First-principles data

ordered Mg0.25Zn0.75O (#25) was studied in HSE06@PBE, where its calculated energy gap equals 3.00 eV. As measured, Mg0.25Zn0.75O (alloy, P63mc) has a band gap of 3.83 eV (film, optical absorption).